First-principles data

Calculations on triclinic KHCO₃ in P1 with r²SCAN yield an average volume per atom of 13 A^3/atom.
With r2SCAN+rVV10, we obtain for orthorhombic BPS₄ in I222 a net magnetic moment μ of 0.0 Bohr magnetons per atom.
With r²SCAN, we obtain for orthorhombic Os₃GaSiP in P2₁2₁2₁ an average volume per atom of 14 A^3/atom.
With a constant relaxation time in r2SCAN with spin-orbit coupling, we obtain for hexagonal LiBaP in P6₃/mmc (temperature: 600, doping: 20) an n-type Seebeck coefficient S (CRTA, n = 10²⁰ cm⁻³, T = 600 K) of -244 uV/K and a Seebeck coefficient at 600 K and a hole concentration of 10²⁰ cm⁻³ in the constant relaxation time approximation of 217 uV/K.
Calculations on Ga3AsO6 in P-3 with r2SCAN+D4 yield an E_form of -1.9 eV atom⁻¹.
With GGA-PBEsol, we obtain for hexagonal ThPtGe in P6̄m2 an average volume per atom of 21 A^3/atom.
Calculations on Ca2MgP2 in Cmc21 with HSE yield a calculated band gap of 2.1 eV.
Calculations on orthorhombic Ta₂WCN₂ in Amm2 with r²SCAN yield a net magnetic moment μ of 0.0 Bohr magnetons per atom.
Calculations on tetragonal AcBiSe in I4/mmm with r²SCAN yield a spectral bandwidth of optical hyperbolicity of 1.72 eV, a chroma in the L*a*b* color space of 17, a CIELAB L* of 60, a CIELAB red–green component of 17, a b* (yellowness/blueness) of 3 and a lowest plasma energy ħω_p over all polarisations of 0.23 eV.
With an optimally tuned hybrid (PBE-based), we obtain for Cd2BeSi2O7 in P-421m an optimally tuned short-range exact-exchange fraction of 33.3 % and a quadratic spread of the Wannier function used to tune the functional of 0.90 Å².
With r²SCAN, we obtain for CaCuN in Pnma an average volume per atom of 15 A^3/atom.
Calculations on orthorhombic perovskite RbNbO₃ with HSE06, of the electrons alone, at long wavelengths yield a n_max − n_min of 0.207 and a refractive index (RI) of 2.040.
Calculations on hexagonal RaCO₃ in P6₃mc with HSE yield a calculated min. direct gap of 5.95 eV.
With Boltzmann equation in PET-MAD, on a structure that the potential relaxed and DFT didn't, we obtain for orthorhombic BaICl in Pnma (temperature: 300) a fractional contribution of the wave-like channel to κph at T = 300 K from the BTE using a machine-learning potential (MLP) of 10 %, a relative contribution of four-phonon processes to the scattering of heat-carrying modes at 300 K, from the Boltzmann transport equation with a machine-learned potential of 13 % and a mean free path above which phonons carry half of the heat at 300 K (Boltzmann transport, machine-learned potential) of 11.9 nm.
With r2SCAN+rVV10 with independent particles and HSE06's gap, where absorption reaches 1 per μm, we obtain for rhombohedral RbGeBr₃ in R3m a threshold energy hν for an absorption coefficient of 1 per micron of 1.36 eV.
Calculations on monoclinic KLiP₂O₆ in P2₁/c with r2SCAN+rVV10 yield an average volume per atom of 13 A^3/atom. Measurements on it find a volume of 13.83 Å³/atom (diffraction).
Calculations on spinel MgSc2Se4 in Fd-3m with r2SCAN+rVV10 yield an average volume per atom of 25 A^3/atom.
Calculations on hexagonal K₃Cu₂S₃ in P6̄2m with phonons alone in r2SCAN, at 300 K yield a mean free path of conduction electrons at 300 K with the r2SCAN meta-GGA of 5.2 nm.
With r2SCAN, averaged at 300 K, we obtain for orthorhombic NaAgO in Cmme an average hole effective mass of 0.76 m0.
With HSE, we obtain for stillwellite-type SrBAsO₅ a calculated band gap of 5.5 eV.
Calculations on Mg2Al2Se5 in P-3m1 with optB86b-vdW yield a crystallographic density Dx of 3.92 g cm⁻³ and an E_compound − E_competing phases of 22 meV atom⁻¹.
Calculations on orthorhombic Rb₂SnO₃ in Cmcm with r2SCAN, of the electrons alone, at long wavelengths yield a refractive index (RI) of 1.741 and a n_max − n_min of 0.092.
With r2SCAN+rVV10, we obtain for monoclinic CuF₂ a net magnetic moment μ of 0.0 Bohr magnetons per atom.
Calculations on monoclinic Ta₂W₂Al₁₁ in C2/m (wavelength: 633, thickness: 10) with r²SCAN yield a lowest plasma energy ħω_p over all polarisations of 1.46 eV, a reflectance at 633 nm of 53 %, a quasi-static Q_LSPR (−ε1/ε2) at 633 nm of 0.00, a CIELAB L* of 77, a CIELAB red–green component of 1 and a b* (yellowness/blueness) of 1.
Calculations on monoclinic KSb in P2₁/c with r2SCAN+rVV10 yield a net magnetic moment μ of 0.0 Bohr magnetons per atom.
Calculations on tetragonal NdLuO₂Br₂ in P4/nmm with r²SCAN yield a crystallographic density Dx of 6.58 g cm⁻³ and an E_compound − E_competing phases of 30 meV atom⁻¹.
With r²SCAN, we obtain for L21 Ni₂FeAl a net magnetic moment μ of 0.9 Bohr magnetons per atom.
With r2SCAN+rVV10, we obtain for orthorhombic HfSnS₃ in Cmc2₁ a net magnetic moment μ of 0.0 Bohr magnetons per atom.
With HSE, we obtain for elpasolite Rb2NaYF6 in Fm-3m (remark: without LO-TO splitting) a maximum zone-center phonon frequency (no LO-TO splitting) of 492 1/cm.
With r²SCAN, we obtain for cubic BN in Fm3̄m a crystallographic density Dx of 3.87 g cm⁻³, an E_compound − E_competing phases of 1936 meV atom⁻¹ and an atomisation energy per atom of 4.93 eV atom⁻¹. In the lab, BN (c-BN, F-43m) shows a density of 3.487 g/cm³ (298 K). In the lab, BN (phase not stated) shows a cohesive energy of 306.13 kcal/mol (single crystal, 0 K).
With Boltzmann equation in PET-MAD, on a structure that the potential relaxed and DFT didn't, we obtain for rhombohedral Sc₂O₃ in R3̄c (temperature: 300) an average phonon thermal conductivity at 300 K from Boltzmann transport with an ML potential of 15.41 W/(m K), a largest principal value of the lattice thermal conductivity tensor at 300 K (machine learning interatomic potential, phonon BTE) of 16.61 W/(m K), a smallest principal value of the MLIP-based BTE lattice thermal conductivity tensor at 300 K of 14.81 W/(m K), a ratio of maximum to minimum directional lattice thermal conductivity at 300 K from the Boltzmann transport equation with a machine learning interatomic potential of 1.12, a directionally averaged lattice thermal conductivity κL of the isotopically pure crystal at 300 K from the phonon BTE with an ML potential of 15.42 W/(m K) and a phonon ⟨Γ/ω⟩ at 300 K (MLIP, BTE) of 1.4 %. Experimentally, Sc2O3 (Ia-3) has a thermal conductivity of 17 W/(m K) (polycrystal, 300 K).
With r²SCAN, we obtain for Nb3Al2C in P4132 a transport spin polarisation Pt (negative for minority spin) of 0.0 %, a lowest intraband plasma frequency over all polarization directions of 2.13 eV, a ħω_p (largest principal component) of 2.13 eV, a resistivity × mean free path (ρλ) of 34.5 10⁻¹⁶ Ω m², a product of bulk resistivity and mean free path along the most favourable axis of 34.5 10⁻¹⁶ Ω m² and a ρ0λ along the worst transport axis of 34.5 10⁻¹⁶ Ω m².